When Pb2Ge7Si [Cm] is calculated with r2SCAN, the volume is 25.7 Å³ per atom.

When Sc2Ni2Ge [Immm] (+1% biaxial strain in the (010) plane) is calculated with PET-OMAD-S (machine-learned potential), the energy relative to the unstrained cell is 1.868 meV/atom and the mean in-plane stress, positive in tension is 1.941 GPa.

We ran DD-r2SCANH on Cd₅SSeTe₃ [R3m, no. 160] (-1.6% uniaxial strain along [0001]) and found that its calculated smallest direct gap is 1.369 eV.

When unstrained Cs2LiInCl6 (R-3m) is measured, the volume is 28.02 Å³/atom (diffraction). We ran r2SCAN on Cs2LiInCl6 [P-3m1] (+0.75% uniaxial strain along [1-100]) and found that its volume is 29.2 Å³ per atom.

We ran LDA on RuAl3 [Cmcm] (on the lattice of NiAl3) and found that its density of states within about 0.2 eV of the Fermi level is 0.379 states/eV per atom.

When Ba₂AuAs [Fm3̄m, no. 225] is calculated with PBEsol, the formation energy is -0.95 eV per atom.

We ran PBEsol on Ca₃CuAl₃Sn₂ [P6̄2m, no. 189] and found that its lowest optical phonon at the zone centre (negative if imaginary) is 92.71 cm⁻¹, its resistivity from phonons at 300 K (in the basal plane) is 34.09 μΩ cm, its resistivity from phonons at 300 K (along c) is 33.56 μΩ cm, its electron-phonon coupling constant λ is 0.313 and its electrons' mean free path at 300 K is 9.825 nm.

When KAgO₂ [C2/c, no. 15] is calculated with HSE06, the volume is 20.1 Å³ per atom.

In the lab, unstrained Au (Fm-3m) shows a volume of 16.96 Å³/atom (diffraction). When gold [Fm3̄m, no. 225] (+1.5% biaxial strain in the (111) plane) is calculated with HSE06, the volume is 17.7 Å³ per atom.

When ordered ZnS₀.₈Te₀.₂ [R3m, no. 160] is calculated with LDA (remark: doubtful: the gap is so narrow that the bands may be crossed or inverted), the calculated smallest direct gap is 0.037 eV.

We ran HSE06+D3 on krypton [Pm3̄n, no. 223] (at 6 GPa) and found that its volume is 31.7 Å³ per atom.

When thortveitite-type In2Ge2O7 [C2/m] (+1.5% biaxial strain in the (001) plane) is calculated with GAM, the energy relative to the unstrained cell is 2.899 meV/atom and the mean in-plane stress, positive in tension is 2.518 GPa.

We ran r2SCAN+SOC on SrPt₂ZnCd [I4̄m2, no. 119] and found that its formation energy is -0.62 eV per atom.

We ran vdW-DF3-opt2 on InSiS₃ [P3̄1m, no. 162] (-0.5% biaxial strain in the (0001) plane) and found that its calculated band gap is 1.08 eV.

When zinc silicon nitride [R3m, no. 160] (+2.25% shear strain between [1-100] and [0001]) is calculated with MS1, the energy relative to the unstrained cell is 1.362 meV/atom and the shear stress is 1.895 GPa.

When blue gold (AuIn₂) (+0.8% uniaxial strain along [111]) is calculated with PBEsol+SOC, the density of states within about 0.2 eV of the Fermi level is 0.345 states/eV per atom, the mean Fermi velocity is 10.89 10⁵ m/s, the energy relative to the unstrained cell is 0.170 meV/atom and the uniaxial stress, positive in tension is 0.439 GPa.